DFT results

Q: What does r2SCAN give for the hafnium disilicide(311) surface in Fddd?
A: The surface energy is 1.79 J/m².

Q: What does r2SCAN give for calcium chloride iodide in P4/nmm?
A: The net magnetic moment is 0.00 μB per atom.

Q: What does r2SCAN give for Sm2Hf2O7 in Fd-3m?
A: The density is 8.63 g/cm³ and the energy above competing phases is -37 meV/atom.

Task: estimate the r2SCAN result for interstitial H (H_i) in GdNiIn in P-62m.
Answer: binding energy of one added H atom 0.80 eV, volume that one added H atom takes up 1.8 Å³ and change of the cell's net moment with one H atom added -0.28 μB

Task: estimate the r2SCAN result for Si: silicon with 1 B added and 4 Si removed, in charge state −2, structure aeebd2.
Answer: energy from the start -0.76 eV

Q: What does DD-r²SCANH with spin-orbit coupling give for caesium lithium tungstate in I-4?
A: The excess of the least direct gap over the band gap by DD-r2SCANH is 0.00 eV.

Experiment gives CuAlS2 (I-42d) a band gap of 3.5 eV (optical absorption and thermoreflectance). Experiment gives CuAlS2 (chalcopyrite, I-42d) a density of 3.47 g/cm³.
Q: What does HSE06+D3 give for CuAlS2 in Cmmm?
A: The calculated least direct gap is 2.88 eV, the density is 3.40 g/cm³ and the energy above competing phases is 75 meV/atom.

Task: estimate the r2SCAN result for a neutral O vacancy in B-Ta2O5 in C2/c.
Answer: change of the net moment by a vacancy 0.00 μB

Q: What does r2SCAN give for Be4P6N12Te in I-43m?
A: The bulk modulus is 168 GPa.

Task: estimate the r2SCAN result for the (10-11) surface of Zr5Al4 in P63/mcm.
Answer: surface energy 1.88 J/m²

Q: What does r2SCAN give for NdCdPO in R-3m?
A: The elongation of the equilibrium shape is 1, the flatness of the equilibrium shape is 1.14, the share of the equilibrium shape on its main form of face is 75 %, the mean surface energy of the equilibrium shape is 0.55 J/m², the formation energy of a 5 nm particle is -1.813 eV per atom and the sphericity of the equilibrium shape is 0.84.

Q: What does r2SCAN give for the scandium oxyfluoride(113) surface in Fdd2?
A: The surface energy is 1.15 J/m².

Task: estimate the PBEsol result for the Ag11Bi(001) surface in C2/m.
Answer: surface energy 0.32 J/m²

Q: What does r2SCAN give for the (10-10) surface of Li2Pd in P6/mmm?
A: The work function is 2.85 eV.

Q: What does r2SCAN give for the PbLa2F2(01-12) surface in P-3m1?
A: The surface energy is 0.57 J/m².

Q: What does r2SCAN give for ScUO4 in P4/mmm (remark: the magnetic order is undecided)?
A: The net magnetic moment is 0.17 μB per atom.

Task: estimate the r²SCAN+rVV10 result for the Mg2PoTe(20-21) surface in P3m1 (remark: perhaps lowered by a distortion).
Answer: surface energy 0.51 J/m²

Task: estimate the B3LYP-D3(BJ) result for B(tBu)(SMe)2, 280 °C.
Answer: saddle energy on oxide 0.40 eV and reaction energy on oxide -0.74 eV

Task: estimate the r2SCAN result for Tb5Ni2Pb in I4/mcm (remark: 4f moments left out; the magnetic order is undecided).
Answer: largest atomic moment 0.04 μB, magnetisation 0.03 T, size of the spin polarisation at Fermi level 0.0 % and lead of parallel spins over the best other order 2 meV per magnetic atom

Q: What does r2SCAN give for the Pt11Zn5(001) surface in P2/m?
A: The surface energy is 1.40 J/m².

Q: What does band alignment in G0W0 (on r²SCAN's bands) give for the PbSbO2Cl(110) surface in I4mm?
A: The ionisation energy by G0W0 is 7.06 eV and the electron affinity by G0W0 at the most stable face is 4.08 eV.

Task: estimate the r2SCAN result for CaAl2Se4 in Cccm.
Answer: density 3.83 g/cm³ and cohesive energy 4.17 eV/atom

Q: What does PBE give for BaSrPt4 in F-43m?
A: The net magnetic moment is 0.00 μB per atom.

Task: estimate the r²SCAN+rVV10 result for the (110) surface of antiperovskite Lu3InN in Pm-3m.
Answer: surface energy 1.80 J/m²

Q: What does r2SCAN give for ErCuSb2 in P4/nmm (remark: 4f moments left out)?
A: The net magnetic moment is 0.00 μB per atom.

Task: estimate the r2SCAN result for LaRh6Si4 in P-6m2.
Answer: formation energy -1.02 eV per atom

Task: estimate the r²SCAN+rVV10 result for the TlPd2S3(0001) surface in P-3m1.
Answer: surface energy 0.28 J/m²

Task: estimate the PBE result for MoPt in Pmma.
Answer: calculated band gap 0.00 eV

Task: estimate the r2SCAN result for TiWB4 in P6/mmm.
Answer: net magnetic moment 0.00 μB per atom

Q: What does HSE06 give for Pb7PtI16 in C2/m?
A: The calculated least direct gap is 1.84 eV.

Q: What does r2SCAN give for the Zr3Mo2Ga3B(21-30) surface in P63/mcm?
A: The work function is 4.39 eV.

Q: What does r²SCAN+D4 give for CuSbI in P-3m1?
A: The density is 5.75 g/cm³ and the energy above competing phases is 74 meV/atom.